| Compound | Space group | measured | Method | Remark | Result |
|---|---|---|---|---|---|
| CsBi(SO4)2 | No. 148 | - | r2SCAN shifted to the HSE06 gap + SOC | - | n∞ 1.73; high-frequency dielectric constant ε∞ 2.98; refractive index at 589 nm 1.76; long-wavelength birefringence 0.013; double refraction for 589 nm light 0.015; Abbe's number 30 |
| TaNi12Ga3 | No. 123 | - | r2SCAN meta-GGA | - | mean atoms-in-molecules (AIM) charge on Ta 1.36 e; mean atoms-in-molecules (AIM) charge on Ni -0.23 e; mean atoms-in-molecules (AIM) charge on Ga 0.45 e |
| CsSrHgF6 | No. 74 | - | r2SCAN meta-GGA | - | electron density-of-states effective mass 14 m_0; effective conduction band density of states (300 K) 1.3e+21 cm⁻³; ΔE to next CB (same spin) 3.51 eV; effective mass of holes 13 m_0; hole DOS effective mass 19 m_0; valence-band effective DOS at 300 K 2e+21 cm⁻³ |
| ZrS | P4/nmm | - | r2SCAN meta-GGA | - | unscreened free-electron (Drude) plasma energy 5.85 eV; lowest bare plasma energy over all polarisations 2.69 eV; energy of the lowest-lying plasmon 3.57 eV; energy width of the transparent range above the plasmon 0.00 eV; quasi-static Q_LSPR (−ε1/ε2) at 633 nm 0.48; solar-weighted absorptance of an optically thick sample 39 % |
| ordered Hf1.5Ti0.5SnC | No. 156 | - | r2SCAN meta-GGA | - | ε2 at 3 eV excluding the intraband (Drude) term 15; ε2 at 5 eV excluding the intraband (Drude) term 12 |
| Sm2NiGa9Ge2 | P4/nmm | - | r2SCAN meta-GGA | - | plasma frequency 3.02 eV; square root of the mean-square Fermi velocity 5.18 ×10⁵ m/s; figure of merit ρ0λ 31.0 ×10⁻¹⁶ Ω m²; minimum unscreened plasma frequency 2.05 eV; ωp,max 3.40 eV; ρ0λ along the best axis 24.7 ×10⁻¹⁶ Ω m² |
| Sr2Y2Ge2O | No. 139 | - | r2SCAN meta-GGA | - | solar-weighted absorptance of an optically thick sample 61 %; fraction of daylight transmitted by a 10-nm-thick film 39 %; spectral width of the indefinite-permittivity range 0.00 eV; mean imaginary part of the interband dielectric function from 800 to 2500 nm 11 |
| YbCo2Si2 | No. 139 | - | r2SCAN meta-GGA | - | atomic volume 14 Å3/atom |
| Rb3SmDy2Se6 | No. 12 | - | HSE06 hybrid DFT | 4f levels left out | calculated min. direct gap 3.18 eV |
| SrGeAs2 | No. 15 | - | r2SCAN+rVV10 shifted to the HSE06 gap | - | calculated absorption onset relative to the band gap 0.29 eV; direct absorption edge (α = 10 μm⁻¹) 1.85 eV; optical absorption coefficient for vertical transitions at a wavelength of 589 nm 14 per μm; maximum theoretical PV efficiency for a 0.5-micrometer-thick absorber (direct absorption only) 26.0 % |
| La3Ag2Sn | No. 65 | - | r2SCAN meta-GGA | - | logarithmic volume derivative of the magnetic moment 0.82; bulk modulus under hydrostatic loading 49.5 GPa |
| Rb2Dy2US6 | No. 12 | - | r2SCAN+rVV10 shifted to the HSE06 gap | 4f levels left out | calculated absorption onset relative to the band gap 0.04 eV; direct absorption edge (α = 10 μm⁻¹) 4.51 eV; optical absorption coefficient for vertical transitions at a wavelength of 589 nm 0.00 per μm; maximum theoretical PV efficiency for a 0.5-micrometer-thick absorber (direct absorption only) 3.7 % |
| Ca3La3(BO3)5 | P63mc | - | r2SCAN meta-GGA | - | 2p-projected electron count per O site in the occupied bands 5.0; mean energy of the filled oxygen 2p states measured from the valence band edge -2.57 eV |
| HgS (mercuric sulfide) | No. 70 | HgS (F-43m): volume = 25.05 Å³/atom (diffraction) | r2SCAN+rVV10 | - | atomic volume 34 Å3/atom |
| Ba2Pd6SiAs | No. 166 | - | r2SCAN meta-GGA | - | elastic modulus c11 140 GPa; elastic modulus c12 74.3 GPa; elastic modulus c13 72.2 GPa; elastic modulus c33 129 GPa; elastic modulus c44 21.0 GPa; elastic modulus c14 -11.7 GPa |
| RaDyAgS3 | C2/m | - | r2SCAN+rVV10 | - | energy spacing of the two uppermost valence bands 0.43 eV |